DFT results

## Zr2SSeTe2 (P3m1), -3% biaxial strain in the (0001) plane
DFT (LDA) results
volume: 24 Å³/atom

## CdHgSeTe (Pm, No. 6)
DFT-PBEsol results
volume: 31 Å³/atom

## TaWCN (P-6m2, No. 187)
DFT-r2SCAN results
volume: 11 Å³/atom

## SrAu$_{4}$In (F-43m, No. 216)
rev-vdW-DF2 results
volume: 21 Å³/atom

## Sr3CaSe8 (P2), +1.6% uniaxial strain along [001]
DFT-PBEsol results
volume: 27 Å³/atom

## LiNaAlGaS4 (I-4)
revTPSS results
volume: 22 Å³/atom

## In$_{2}$Se (indium(I) selenide) (P-3m1, No. 164)
DFT-PBEsol results
volume: 26 Å³/atom

## LaRuSn3 (I4mm)
PET-OMAD-S (machine-learned potential) results
volume: 24 Å³/atom
observed: LaRuSn3 (Pm-3n): volume 23.34 Å³/atom (diffraction)

## ordered InAs$_{0.4}$Sb$_{0.6}$ (R-3m, No. 166)
MACE-MPA-0 (machine-learned potential) results
volume: 27 Å³/atom

## Ba$_{3}$SrMg$_{2}$As$_{4}$ (Cm, No. 8)
DFT-PBEsol results
volume: 31 Å³/atom

## Ag$_{2}$TlBiI$_{4}$Br$_{2}$ (P1, No. 1)
DFT-PBEsol results
volume: 37 Å³/atom

## CaO$_{2}$ (calcium peroxide) (Pna2$_{1}$, No. 33)
DFT-r2SCAN results
volume: 12 Å³/atom

## Ta$_{3}$AlC$_{2}$ MAX phase, at 16 GPa
DFT-HSE06 results
volume: 12 Å³/atom
observed: Ta3AlC2 (P63/mmc) at ambient pressure: volume 13.32 Å³/atom (293 K, diffraction)

## LiAgIn$_{2}$Se$_{4}$ (I-4, No. 82)
DFT-HSE06 results
volume: 27 Å³/atom

## ZrTi$_{2}$Nb$_{6}$ (Fmmm, No. 69)
r2SCAN+D3(BJ)-ATM results
volume: 18 Å³/atom

## Ba$_{2}$SrSnO (P4/mmm, No. 123)
DFT-r2SCAN results
volume: 31 Å³/atom

## ordered Sn$_{0.5}$Ge$_{0.4}$Si$_{0.1}$ (I-4, No. 82)
DFT-PBEsol results
volume: 28 Å³/atom

## Co2Pt3Cu (P4/mmm)
DFT-PBEsol results
volume: 13 Å³/atom

## Na$_{2}$Hf$_{2}$O$_{5}$ (C2/m, No. 12)
DFT-PBEsol results
volume: 16 Å³/atom

## Ba2ZnH6 (P-3m1)
r2SCAN+D4 results
volume: 13 Å³/atom

## Ti$_{2}$CuAl (P4/mmm, No. 123)
DFT-HSE06 results
volume: 15 Å³/atom

## Zr$_{2}$Ir$_{2}$BiSb (P-4m2, No. 115)
optB88-vdW results
volume: 22 Å³/atom

## MnFe$_{2}$Ga (Fm-3m, No. 225)
DFT-PBEsol results
remark: not the ground state
volume: 11 Å³/atom

## K2MnCl5Br (I4mm)
r2SCAN+rVV10 results
volume: 25 Å³/atom

## NiPt$_{5}$Fe$_{2}$ (I4/mmm, No. 139), -1.2% (001) biaxial strain
DFT-PBEsol results
volume: 14 Å³/atom

## Ta$_{2}$WTiC$_{4}$ (Amm2, No. 38)
BEEF-vdW results
volume: 11 Å³/atom

## Rb2ZnO2 (I4/mmm)
DFT (LDA) results
volume: 21 Å³/atom
observed: Rb2ZnO2 (P21/c): volume 21.15 Å³/atom (diffraction)

## LuZr$_{3}$Al$_{8}$ (P3m1, No. 156)
HSE12s+SOC results
volume: 18 Å³/atom

## RuWP$_{2}$ (P6$_{3}$/mmc, No. 194)
DFT-r2SCAN results
volume: 14 Å³/atom

## TaMoS$_{3}$Te (P3m1, No. 156), -1% (0001) biaxial strain
HSE06+D3(BJ) results
volume: 19 Å³/atom

## ordered PbSi$_{0.25}$Ge$_{0.75}$ (R3m, No. 160)
DFT-PBEsol results
volume: 29 Å³/atom

## ordered Sn$_{0.5}$Ge$_{0.25}$Si$_{0.25}$ (Pmm2, No. 25), +0.75% (001) biaxial strain
AM05 results
volume: 28 Å³/atom